DFT results

C₁₁H₁₄BrNO₂ (space group P-1, #2) was studied in r²SCAN+rVV10, where its V/N equals 9.3 Å³ per atom.

Nb₆MoRu₃ (space group P2₁/m, #11) was studied in DFT-r2SCAN, where its V/N equals 16.3 Å³ per atom.

Within r²SCAN+U, LiRaVF₆ (space group C2, #5) is found to have a V/N of 15.4 Å³ per atom.

SrMgAg₄Sn₂ (space group R-3m, #166) was studied in DFT-r2SCAN, where its V/N equals 22.4 Å³ per atom.

Ce₂PrSmN₄ (space group P2/m, #10) was studied in DFT-r2SCAN, where its V/N equals 16.5 Å³ per atom.

MoFeAl (space group I4mm, #107) was studied in DFT-r2SCAN, where its V/N equals 13.5 Å³ per atom.

Within DFT-r2SCAN, La3AsO6 (space group Cmc21) is found to have a V/N of 17.0 Å³ per atom.

AgRhF₄ (space group Cmmm, #65) was studied in DFT-r2SCAN, where its V/N equals 14.7 Å³ per atom.

KSn₂(AsO₄)₃ (space group R-3c, #167) was studied in DFT-r2SCAN, where its V/N equals 15.3 Å³ per atom.

TiTa₂Si₆ (space group C222, #21) was studied in DFT-r2SCAN, where its V/N equals 14.3 Å³ per atom.

Sr₂GaSnS₅ (space group Cmc2₁, #36) was studied in DFT-r2SCAN, where its V/N equals 23.8 Å³ per atom.

Within DFT-r2SCAN, ScPuF6 (space group Fm-3m) is found to have a V/N of 20.0 Å³ per atom.

BaAgCuCl5 (space group C2/c) was studied in r²SCAN+U+rVV10, where its V/N equals 25.8 Å³ per atom.

PdCu₅Zn₆ (space group Cmmm, #65) was studied in DFT-r2SCAN, where its V/N equals 12.8 Å³ per atom.

KVO3 (space group P21/m) was studied in DFT-r2SCAN, where its V/N equals 18.7 Å³ per atom. When KVO3 (Pbcm) is measured, the volume is 15.87 Å³/atom (diffraction).

Within r²SCAN+rVV10, Sr3Sb2 (space group I-42d) is found to have a V/N of 37.6 Å³ per atom.

Sr2PaH8 (space group Immm) was studied in DFT-r2SCAN, where its V/N equals 11.6 Å³ per atom.

Within DFT-r2SCAN, V₅Mn₆Si (space group Cmmm, #65) is found to have a V/N of 13.2 Å³ per atom.

Within r²SCAN+rVV10, C₆H₄N₂O₆ (space group P2₁/c, #14) is found to have a V/N of 9.6 Å³ per atom. Measurements on it find a volume of 10.29 Å³/atom (293 K, diffraction).

Within r²SCAN+rVV10, DyY₂In₃Te₆ (space group C2/m, #12) is found to have a V/N of 33.2 Å³ per atom.

Zr₆CON (space group P4₂nm, #102) was studied in DFT-r2SCAN, where its V/N equals 16.4 Å³ per atom.

Cs3Ge2Br7 (space group I4/mmm) was studied in r²SCAN+rVV10, where its V/N equals 36.0 Å³ per atom.

C₇H₇NO₄Se (space group P2₁2₁2₁, #19) was studied in r²SCAN+rVV10, where its V/N equals 9.9 Å³ per atom.

Pd₅Bi (space group Cmme, #67) was studied in DFT-r2SCAN, where its V/N equals 16.4 Å³ per atom.